{"compound": "γ-Na2UF6", "method": "r2SCAN", "volume per atom [Å³/atom]": 14, "expt.": "Na2UF6 (P3): volume = 13.01 Å³/atom (diffraction)"}
{"compound": "LaYO3", "space_group": "No. 156", "method": "derived from the RPA on formation and cohesion (on PBEsol's orbitals)", "RPA-calculated energy of formation per atom of oxygen [eV]": -6.08}
{"compound": "RuB", "space_group": "No. 194", "method": "r2SCAN", "rigidity modulus [GPa]": 221, "Young's modulus [GPa]": 539}
{"compound": "CrFeNi2", "space_group": "No. 139", "method": "r2SCAN", "decomposition energy (negative if stable) [meV/atom]": 90, "total density of states (TDOS) at EF [per eV per atom]": 0.42}
{"compound": "Ag3CuF6", "space_group": "No. 128", "method": "r2SCAN", "magnetization M [Bohr magnetons per atom]": 0.0}
{"compound": "KCrMoF6", "space_group": "No. 119", "method": "r2SCAN", "ΔEf [eV per atom]": -2.7}
{"compound": "ScAl2Cr3S8", "space_group": "No. 166", "method": "r2SCAN", "calculated band-gap energy [eV]": 0.0}
{"compound": "LaDyRh2", "space_group": "No. 225", "method": "PBE", "volume per atom [Å³/atom]": 22}
{"compound": "La2MoO6", "space_group": "Ccce", "method": "r2SCAN+rVV10", "magnetization M [Bohr magnetons per atom]": 0.0}
{"compound": "Cs2CaF4", "space_group": "No. 139", "method": "PBE", "volume per atom [Å³/atom]": 22}
{"compound": "(POCl3)(Cl2)", "space_group": "No. 8", "method": "r2SCAN+D4", "calculated band-gap energy [eV]": 3.3}
{"compound": "CuAu2TaTe4", "space_group": "No. 111", "method": "r2SCAN+rVV10", "volume per atom [Å³/atom]": 28}
{"compound": "Ni2CoSe4", "space_group": "No. 12", "method": "r2SCAN", "volume per atom [Å³/atom]": 17}
{"compound": "Na2(N3)I", "space_group": "No. 14", "method": "r2SCAN", "ΔEf [eV per atom]": -0.6}
{"compound": "BaCd2Zn2", "space_group": "No. 139", "method": "r2SCAN", "highest zone-centre vibrational wavenumber excluding the longitudinal-optical (LO) shift [cm-1]": 141}
{"compound": "NaGaBr2Cl2", "space_group": "No. 42", "method": "HSE06", "calculated band-gap energy [eV]": 5.0}